Formula; Symmetry; Case; Functional; Remark; Result; expt.
GaAl5B2N8; P3m1; -; r2SCANh; -; theoretical min. direct gap 4.656 eV; -
SeOI2; P2_1/m, no. 11; constrained to the SOI2 lattice; HSE06+D3(BJ); -; theoretical min. direct gap 1.822 eV; -
FeSi2; Cmce, no. 64; -1.5% isotropic strain within the (100) plane; PBEsol0; -; "theoretical min. direct gap 2.430 eV; E(ε) − E(0) 9.363 meV atom⁻¹; average in-plane stress (tensile positive) -8.663 GPa"; unstrained FeSi2 (beta, Cmce): smallest direct gap 0.85 eV (optical)
Na3Ba3As2Bi; P-62m, no. 189; under an applied pressure of 4.5 GPa; DD-r2SCANH; -; theoretical min. direct gap 1.488 eV; -
CaSbAsO6; P312, no. 149; -; GW (G₀W₀@r2SCAN); -; theoretical min. direct gap 6.047 eV; -
KAu2P; I-42d; -; vdW-DF-C09; -; theoretical min. direct gap 0.958 eV; -
Rb2SnCl4; C2/m, no. 12; -; hybrid DFT (HSE06); doubtful: it relaxed to a cell whose proportions differ from the given one's by over 8%; theoretical min. direct gap 3.771 eV; -
Sc2V2AsP3O16; Cm, no. 8; ↑↓↑↓ spin stacking of (001) planes; DFT (PBEsol); -; theoretical min. direct gap 0.152 eV; -
Cd2ZnSe3; P3m1; on the lattice of Cd2ZnS3; revPBE0; -; theoretical min. direct gap 2.712 eV; unstrained Cd2ZnSe3 (alloy, P63mc): band gap 1.99 eV (295 K, photoluminescence)
Ba6Pt5O15; R32, no. 155; constrained to the Ba6Ni5O15 lattice; hybrid DFT (HSE06); doubtful: a missing or small moment may come from starting with too little spin, or none; theoretical min. direct gap 1.169 eV; -
AgInSe2; P4_2/m, no. 84; -; r2SCAN0; -; theoretical min. direct gap 4.436 eV; AgInSe2 (I-42d): band gap 1.2 eV (polycrystal, 295 K, optical transmittance)
C6F8O4; P-1, no. 2; under an applied pressure of 6 GPa; TPSSh; -; theoretical min. direct gap 4.142 eV; -
NaLiScSbS4; P2/m, no. 10; -; revTPSS; -; theoretical min. direct gap 1.574 eV; -
InO; P4_12_12, no. 92; -; hybrid DFT (HSE06); -; theoretical min. direct gap 3.686 eV; -
AgH; P6_3mc, no. 186; -; optB88-vdW; -; theoretical min. direct gap 2.509 eV; -
ordered Hg0.4Zn0.6Se0.6Te0.4; Cm, no. 8; -; B3LYP; -; theoretical min. direct gap 1.037 eV; -
Li2NaTaSe2S2; Fmm2, no. 42; -; hybrid DFT (HSE06); -; "theoretical min. direct gap 3.486 eV; hole effective mass m_h* harmonically averaged over directions 1.154 m_e"; -
ordered In0.5Al0.5As0.75Sb0.25; Fmm2, no. 42; -; HSE03; -; "theoretical min. direct gap 1.000 eV; hole effective mass m_h* harmonically averaged over directions 0.151 m_e"; -
Zr2I5F; Amm2, no. 38; -; HSE06+D3(BJ); -; theoretical min. direct gap 0.967 eV; -
SiH2F2; C2/c, no. 15; -; r2SCAN+D3(BJ); -; theoretical min. direct gap 7.092 eV; -
LaFBr2; R3m, no. 160; constrained to the LaFI2 lattice; HSE06+D3; doubtful: two programs disagree under rev-vdW-DF2; theoretical min. direct gap 5.459 eV; -
CuHg2AlTe4; Pmn2_1, no. 31; uniaxial strain ε = -1% along [100]; DFT (r2SCAN); -; theoretical min. direct gap 0.453 eV; -
Mg5CdS2Se4; P1, no. 1; -; hybrid DFT (HSE06); -; theoretical min. direct gap 3.434 eV; -
PbMg2Se2Te; Immm, no. 71; uniaxial strain ε = +0.75% along [001]; hybrid DFT (HSE06); -; "theoretical min. direct gap 1.807 eV; hole effective mass m_h* harmonically averaged over directions 0.147 m_e; E(ε) − E(0) 0.385 meV atom⁻¹; tension-positive uniaxial stress 0.647 GPa"; -